PET-OMat-S (machine-learned potential) run on Al2 Ga2 In1 N5 in R3m (remark: without LO-TO splitting) finished: highest Γ-point phonon frequency = 786 cm^-1
PBEsol+D3(BJ) run on Cd1 F2 I2 Rb2 in I4/mmm, (001)-plane biaxial strain: -1.5% finished: E(ε) − E(0) = 3.380 meV atom⁻¹, ⟨σ∥⟩ (tension positive) = -1.256 GPa
PET-OMat-S+D3(BJ) (machine-learned potential) run on B1 Ga1 In1 P3 in P3m1, -1% uniaxial strain parallel to [0001] finished: V/N = 18.7 A^3/atom
r2SCAN run on calcium metaplumbate in C2/m finished: εs = 12.4
HSE06 run on Cu3VSSe3 in R3m finished: E_f = -0.64 eV/atom
PET-OMAD-S (machine-learned potential) run on Ba2 C1 I2 N2 in C2/m finished: Hill-averaged shear modulus GH = 8.12 GPa, VRH Young's modulus = 22.26 GPa, ν_VRH = 0.370, longitudinal acoustic velocity (polycrystalline average) = 2.904 km/s, polycrystalline shear wave velocity = 1.319 km/s, ΘD (elastic) = 144.3 K
r²SCAN+D3(BJ) run on titanium nitride bromide in R-3m finished: a-axis length = 3.428 angstrom, c-axis lattice parameter = 28.39 angstrom, ρ = 4.888 g cm⁻³, average nearest-neighbor distance = 2.248 angstrom, shortest center-to-vertex distance in the Ti coordination polyhedron = 1.998 angstrom, maximum first-shell bond length around titanium = 2.015 angstrom
r2SCAN run on CrNbC2 in Pmm2 (remark: without LO-TO splitting) finished: highest Γ-point phonon frequency = 605 cm^-1
HISS run on Ge2 Ni6 Si1 in P-62m finished: calculated electronic band gap = 0.00 eV
r²SCAN+D3(BJ) run on ZrSn2S2Se4 in P3m1 finished: electron effective mass = 0.49 m₀
rev-vdW-DF2 run on Br3 Cu2 I1 K6 in C2 (remark: doubtful) finished: electron effective mass = 0.72 m₀
LDA run on Au3Zn in I4/mmm finished: V/N = 16.0 A^3/atom [measured: Au3Zn (Cmce): volume = 16.26 Å³/atom (diffraction)]
r2SCAN run on Co2 Cu6 Ni1 Pt3 in C2/m finished: total magnetic moment per atom = 0.38 Bohr magnetons per atom
PET-OMat-S (machine-learned potential) run on CaNi3ZnAl in P2/m, -0.5% uniaxial strain along [100] (remark: without LO-TO splitting) finished: highest Γ-point phonon frequency = 363 cm^-1
HSE06 run on SrSe2 in C2/c finished: average first-shell bond length around the Se site = 2.413 angstrom
LDA run on GaGe2SbSe5 in P3m1 (remark: doubtful: it includes the strain energy of another functional's geometry) finished: E_f = -0.26 eV/atom
PBEsol run on Bi1 Li2 Na1 in R3m finished: elastic stiffness coefficient c44 = 6.07 GPa, ν_VRH = 0.198, longitudinal acoustic velocity (polycrystalline average) = 2.853 km/s, polycrystalline shear wave velocity = 1.750 km/s, ΘD (elastic) = 195.2 K
r2SCAN run on chalcopyrite copper aluminum disulfide finished: minimum optical phonon frequency ω_min at the Γ point (imaginary modes negative) = 82.29 cm^-1, mean high-frequency relative permittivity = 5.996, polarization-averaged long-wavelength refractive index = 2.449, birefringence Δn (ne − no) = -0.021 [measured: refractive index = 2.4 (chalcopyrite)]
HISS+SOC run on V4InC2Sb in P-6m2 finished: calculated electronic band gap = 0.00 eV
WC run on MoAu2Cu in P4mm finished: near-Fermi-level density of states (DOS, window half-width ≈ 0.2 eV) = 0.555 states/eV per atom
SevenNet-l3i5 (machine-learned potential) run on Pd1 Pt1 Rh2 in I-4m2 finished: Hill-averaged shear modulus GH = 70.99 GPa, VRH Young's modulus = 193.3 GPa, elastic stiffness coefficient c11 = 287.2 GPa, elastic stiffness coefficient c12 = 200.0 GPa, elastic stiffness coefficient c13 = 206.2 GPa, elastic stiffness coefficient c33 = 294.0 GPa
PET-OMAD-S (machine-learned potential) run on Ag1 Au2 Ca6 Mg3 in Cmmm finished: E_f = -0.35 eV/atom
optB86b-vdW run on PdAg7 in Fm-3m, on the lattice of PdZn7 finished: near-Fermi-level density of states (DOS, window half-width ≈ 0.2 eV) = 0.230 states/eV per atom
WC run on Ti5Te in Cmmm, at 4 GPa finished: near-Fermi-level density of states (DOS, window half-width ≈ 0.2 eV) = 1.295 states/eV per atom
PBEsol+DMFT run on C2 Cd1 Ni1 O6 in R-3, (0001)-plane biaxial strain: -2% finished: maximum long-time d-shell magnetic moment in the paramagnetic phase = 1.869 μ_B, largest equal-time local magnetic moment of any d shell = 1.903 μ_B
WC run on CdGeN2 in R-3m finished: near-Fermi-level density of states (DOS, window half-width ≈ 0.2 eV) = 0.179 states/eV per atom, ⟨vF⟩ = 2.620 10⁵ m/s
r2SCAN run on SrMg2AuGa in I4mm finished: E_f = -0.51 eV/atom
PBEsol run on Au1 O1 S1 Y1 in Cm (remark: doubtful: the cell and its end members may not have kept one structure) finished: alloy formation enthalpy from the R-3m parent compounds YAuO2 and YAuS2 = 22.31 meV atom⁻¹
PBEsol run on Ag2 In1 La1 O4 in P-3m1 finished: E_f = -1.54 eV/atom
PBEsol run on Ba3 Ga2 O9 W1 in P-3m1 finished: B0 = 149 GPa
DD-r²SCANH run on Po3 S1 Sr4 in Pm-3m finished: calculated electronic band gap = 3.02 eV
LDA run on Be3 Hg1 Te4 in P-43m, (110)-plane biaxial strain: +1.5% (remark: doubtful) finished: mean high-frequency relative permittivity = 9.243, polarization-averaged long-wavelength refractive index = 3.040